According to DFT (r2SCAN), LaSiAl3 in I4mm has a phonon contribution to the basal-plane electrical resistivity at 300 K of 28.53 μΩ cm, a 300 K lattice-scattering resistivity along c of 19.74 μΩ cm, an electron-phonon coupling parameter of 0.517 and an electron MFP at 300 K of 7.354 nm.
At the hybrid DFT (HSE06) level, Fe$_5$Pt intermetallic in Cmmm, orthorhombic (remark: without LO-TO splitting) shows a highest Γ-point phonon frequency of 283 1/cm.
According to DFT (LDA), LiRb2N in P-4m2 has a volume per atom of 25.6 Å³ per atom.
At the r2SCAN+SOC level, Mg$_2$HgCd$_3$S$_3$Te$_3$ in P31m, trigonal shows an electron effective mass of 0.15 mₑ.
At the PET-OMAD-S (machine-learned potential) level, ordered In$_{0.25}$Ga$_{0.75}$P$_{0.5}$Sb$_{0.5}$ in R3m, rhombohedral shows a lowest zone-center optical phonon frequency (negative if imaginary) of 30.51 1/cm.
At the DFT (PBEsol) level, MgRuO4 in P2/c shows a volume per atom of 10.6 Å³ per atom.
According to DFT (r2SCAN), AgAu3Br3I in Cm has a ΔE$_f$ of -0.24 eV/atom.
According to DFT (PBEsol), MgScNS in P4/mmm, tetragonal has a ΔE$_f$ of -1.40 eV/atom.
At the HSE12s level, cobalt vanadium silicide (Co$_2$VSi$_2$) in I4/mmm, tetragonal shows a volume per atom of 11.8 Å³ per atom.
At the DFT (PBEsol) level, Zr2PdBi3 in P-4m2 shows a volume per atom of 23.5 Å³ per atom.
According to hybrid DFT (HSE06), Ba2TiFeO6 in Fm-3m has a theoretical energy gap of 0.00 eV.
At the MACE-MPA-0 (machine-learned potential) level, MoSi2-type Au$_2$Al in I4/mmm, tetragonal (+0.5% equibiaxial strain in (001)) (remark: without LO-TO splitting) shows a highest Γ-point phonon frequency of 173 1/cm.
When unstrained VPt2 (Immm) is measured, the volume is 14.39 Å³/atom (diffraction). According to HSEsol, MoPt2-type VPt$_2$ (-2.25% equibiaxial strain in (010)) has a volume per atom of 13.6 Å³ per atom.
According to hybrid DFT (HSE06), lanthanum nitride (La$_4$N$_3$) in I4/mmm, tetragonal has a theoretical energy gap of 0.00 eV.
According to hybrid DFT (HSE06), Ga$_2$SbSe$_4$ in I4/m, tetragonal (constrained to the Ga$_2$SbS$_4$ lattice) has a theoretical energy gap of 0.00 eV.
According to PET-MAD-S 1.6 (machine-learned potential), TaIrCu$_2$ intermetallic in I4/mmm, tetragonal has an elastic stiffness constant C$_{44}$ of 107.0 GPa, a polycrystalline Poisson's ratio ν (Hill average) of 0.339, a polycrystalline longitudinal sound velocity of 4.525 km s⁻¹, a transverse sound velocity v$_t$ of the polycrystalline aggregate of 2.235 km s⁻¹ and a Debye temperature from elastic constants of 310.8 K.
According to hybrid DFT (HSE06), ZrGe$_5$Ta$_2$C$_2$ in I4/mmm, tetragonal has a theoretical energy gap of 0.00 eV.
According to SevenNet-l3i5 (machine-learned potential), Pb2IrBiO6 in R-3 (remark: without LO-TO splitting) has a highest Γ-point phonon frequency of 607 1/cm.
At the hybrid DFT (HSE06) level, zinc-blende MnN in F$\bar{4}$3m, cubic (remark: without LO-TO splitting) shows a highest Γ-point phonon frequency of 512 1/cm.
According to SCAN0, GaAlPAs in R3m has a volume per atom of 21.2 Å³ per atom.
According to HISS, BaNiPF in P4/nmm (-0.8% biaxial strain in the (001) plane) has a D(E) averaged from about 0.2 eV below to about 0.2 eV above E$_F$ of 0.276 states/eV per atom.
According to DFT (PBEsol), Nb$_3$Pd intermetallic in Pm$\bar{3}$n, cubic has a bulk modulus K of 202 GPa.
Experimentally, unstrained Cu2ZnSnSe4 (I-42m) has a volume of 22.93 Å³/atom (diffraction). According to DFT (r2SCAN), copper zinc tin selenide (Cu$_2$ZnSnSe$_4$) in I$\bar{4}$2m, tetragonal (+1% equibiaxial strain in (110)) has a volume per atom of 23.4 Å³ per atom.
According to hybrid DFT (HSE06), Ti$_2$HfGa$_5$ intermetallic in I4mm, tetragonal has a theoretical energy gap of 0.00 eV.
According to PBEsol+DMFT, NbRh$_3$ intermetallic in Pm$\bar{3}$m, cubic (-1.5% equibiaxial strain in (110)) has a largest lasting magnetic moment of any d shell in the paramagnetic regime of 0.064 μB, a largest instantaneous d-shell magnetic moment of 1.701 μB and a quasiparticle mass enhancement of 1.142.
At the DFT (LDA) level, Sc$_2$RuCo intermetallic in Fm$\bar{3}$m, cubic shows a D(E) averaged from about 0.2 eV below to about 0.2 eV above E$_F$ of 0.531 states/eV per atom and a Fermi-surface average of v$_F$ of 5.876 10⁵ m/s.
According to PET-OMat-S (machine-learned potential), IrCuSn$_4$ intermetallic in P4/mmm, tetragonal has a shear modulus (VRH average) of 20.82 GPa, an isotropic Young's modulus in the Voigt–Reuss–Hill (VRH) scheme of 57.56 GPa, an elastic stiffness constant C$_{11}$ of 113.6 GPa, an elastic stiffness constant C$_{12}$ of 83.78 GPa, an elastic stiffness constant C$_{13}$ of 56.42 GPa and an elastic stiffness constant C$_{33}$ of 115.1 GPa.
In experiments on SiO2 (P3221), the formation enthalpy is -911.5 kJ/mol (low-temperature quartz, 298 K). At the PBEsol+D3 level, α-quartz SiO2 in P3221 shows a ΔE$_f$ of -2.78 eV/atom.
According to evGW@r2SCAN, lithium niobium oxide (LiNbO$_2$) in P6$_3$/mmc, hexagonal (-3% strain along the [11$\bar{2}$0] axis, no transverse cell relaxation) has a theoretical energy gap of 2.63 eV.
At the hybrid DFT (HSE06) level, ordered Mg$_{0.25}$Cd$_{0.75}$Se in P$\bar{4}$3m, cubic (constrained to the MgCd$_3$S$_4$ lattice) shows a theoretical energy gap of 2.46 eV.
According to vdW-DF2, PdCu intermetallic in P$\bar{6}$m2, hexagonal has a ρ$_{0λ}$ within the basal plane of 8.428 10⁻¹⁶ Ω m² and a product of resistivity and electron mean free path along the c direction of 13.32 10⁻¹⁶ Ω m².
According to DFT (r2SCAN), InAl$_2$AsSb$_2$ in P3m1, trigonal (constrained to the InGa$_2$AsSb$_2$ lattice) (remark: without LO-TO splitting) has a highest Γ-point phonon frequency of 332 1/cm.